Q: What does DFT-PBE give for SnF2 [P41212] (+1.6% uniaxial strain along [100])?
A: The calculated band gap is 3.3 eV.

Task: estimate the DFT-r2SCAN result for In2PSb [P3m1].
Answer: density 5.241 g/cm³, mean distance to the nearest neighbour 2.635 Å, lattice constant a 4.390 Å, lattice constant c 7.258 Å and mean distance from the P site to its 4 nearest neighbours 2.625 Å

Task: estimate the DFT-PBE result for hexagonal HgKSb [P6_3/mmc, #194] (uniaxial strain ε = -3% along [1-100]).
Answer: volume 37 Å³ per atom

Q: What does rSCAN give for CuInCr4S8 [F-43m] (remark: doubtful: it includes the strain energy of another functional's geometry)?
A: The formation energy is -1.0 eV per atom.

Task: estimate the DFT-r2SCAN result for cubic ReMgSr2O6 [Fm-3m, #225] (applied [001]–[110] shear of +6.75%).
Answer: density of states within about 0.2 eV of the Fermi level 0.252 states/eV per atom, spin polarisation near the Fermi level 99.21 % and largest spin moment on one atom 0.462 μB

Task: estimate the DFT-r2SCAN result for cubic Mg4Cu4AsP3 [P-43m, #215].
Answer: formation energy -0.4 eV per atom

Q: What does WC give for monoclinic In4Sb3I3 [P2/m, #10]?
A: The volume is 33 Å³ per atom.

Task: estimate the DFT (LDA) result for Hf2ZrNiSi4 [Pm] (+2% uniaxial strain along [010]).
Answer: density of states within about 0.2 eV of the Fermi level 0.497 states/eV per atom

Task: estimate the DFT-PBEsol result for CaZn2Cu3 [Cmmm] (+1.5% uniaxial strain along [100]) (remark: doubtful: the k-mesh, or the interpolation on it, may be too coarse).
Answer: density of states within about 0.2 eV of the Fermi level 0.446 states/eV per atom

Q: What does DFT-PBE give for tetragonal Cr2VO6 [P-42_1m, #113]?
A: The density of states within about 0.4 eV of the Fermi level is 0.337 states/eV per atom, the spin polarisation near the Fermi level is 85.56 % and the largest spin moment on one atom is 2.203 μB.

Task: estimate the rigid-ion Morse (force field) result for akimotoite (MgSiO3) [R-3] (+3% biaxial strain in the (0001) plane, other dimensions held).
Answer: lowest optical phonon at the zone centre (negative if imaginary) 169.7 cm⁻¹

Q: What does SevenNet-0 (machine-learned potential) give for trigonal MnGeN2 [P3m1, #156] (remark: not the ground state)?
A: The volume is 12 Å³ per atom.

Q: What does revPBE give for rock-salt SiC (remark: doubtful: it includes the strain energy of another functional's geometry)?
A: The energy relative to the zinc blende structure is 747.9 meV/atom.

Task: estimate the DFT (LDA) result for wurtzite InSb [P63mc].
Answer: lowest optical phonon at the zone centre (negative if imaginary) 29.16 cm⁻¹

Q: What does PBE+D3 give for hexagonal NaK5Se3 [P-62m, #189]?
A: The hole mass (harmonic mean over directions) is 1.229 m_e.

Q: What does EAM (force field) give for CoCu2Al [R3m]?
A: The elastic constant C44 is 24.16 GPa, the Poisson's ratio (Hill average) is 0.352, the longitudinal speed of sound in a polycrystal is 4.271 km/s, the transverse speed of sound in a polycrystal is 2.043 km/s and the elastic Debye temperature is 292.5 K.

Q: What does DFT-PBEsol give for B2NP [R3m] (+0.8% uniaxial strain along [0001])?
A: The volume is 9 Å³ per atom.

Task: estimate the DFT-PBE result for tetragonal Fe2CaBaO6 [P4/mmm, #123].
Answer: formation energy -1.9 eV per atom

Q: What does DFT-PBE give for tetragonal InScY2N4 [I4/mmm, #139]?
A: The density is 5.997 g/cm³, the mean distance to the nearest neighbour is 2.331 Å, the lattice constant a is 4.768 Å, the lattice constant c is 9.589 Å and the mean distance from the In site to its 6 nearest neighbours is 2.441 Å.

Task: estimate the DFT-PBE result for Zr4Al2CO [P-3m1] (on the lattice of Ti4Al2CO).
Answer: density of states at the Fermi level 0.508 states/eV per atom

Task: estimate the MACE-MPA-0 (machine-learned potential) result for CsCl-type MnHg [Pm-3m] (+3% biaxial strain in the (111) plane).
Answer: volume 19 Å³ per atom
Measurements on unstrained MnHg (Pm-3m) find a volume of 18.38 Å³/atom (diffraction).

Q: What does DFT-HSE06 give for SnGeTe2 [Cm] (+3.6% shear strain between [001] and [010])?
A: The calculated smallest direct gap is 0.518 eV.

Q: What does GLLB-SC give for orthorhombic PbSnO3 [Amm2, #38] (biaxially strained by -3.6% in the (001) plane)?
A: The calculated smallest direct gap is 4.682 eV.
Experimentally, unstrained PbSnO3 (Fd-3m) has a band gap of 2.8 eV (powder, UV-vis diffuse reflectance).

Q: What does DFT-PBE give for rhombohedral Co3Cu [R-3m, #166]?
A: The spin polarisation near the Fermi level is -68.46 %, the largest spin moment on one atom is 1.668 μB, the Drude plasma energy (mean over directions) is 6.203 eV, the Drude plasma energy (in the basal plane) is 6.488 eV, the Drude plasma energy (along c) is 5.589 eV and the resistivity times mean free path, ρλ (mean over directions) is 6.528 10⁻¹⁶ Ω m².